formula	symmetry	theory	result	lab value
Ag2AlBS4	I-4	Boltzmann equation in r2SCAN	wave-like tunneling fraction of the lattice thermal conductivity at 300 K from the Boltzmann transport equation with r2SCAN 14.93 %; max-to-min anisotropy ratio of the phonon thermal conductivity at 300 K from r²SCAN BTE calculations 1.10; r2SCAN BTE phonon thermal conductivity κ_ph in the direction of poorest heat conduction at 300 K 1.16 W m⁻¹ K⁻¹; r2SCAN BTE mode-averaged phonon linewidth normalized by frequency at 300 K 3.72 %; directionally averaged lattice thermal conductivity κ_L at 300 K from the r2SCAN phonon BTE 1.24 W m⁻¹ K⁻¹	-
V7Co	Im-3m	r²SCAN	bulk modulus K 181 GPa	-
B1 ScAs	-	r2SCAN with spin-orbit coupling	E_inv (r2SCAN, negative for inverted bands) 0.24 eV	-
Th2CI3(10-1) slab	C2/m	r²SCAN	surface energy per unit area 0.1 J m-2	-
SrI2	Pbca	HSE06+D3	volume per atom 39 Å3/atom	volume = 41.45 Å³/atom (diffraction)
ScFeCo2	R-3m	r²SCAN	volume per atom 14 Å3/atom	-
PbHg2O4	C2/m	HSE06	calculated minimum vertical gap between the valence and conduction bands 1.52 eV; ρ 10.16 g cm⁻³; energy above the convex hull of competing phases 37 meV/atom	-
CaO2	I4/mmm	HSE06	calculated minimum vertical gap between the valence and conduction bands 5.05 eV; ρ 3.26 g cm⁻³; energy above the convex hull of competing phases 110 meV/atom	density = 3.23 g/cm³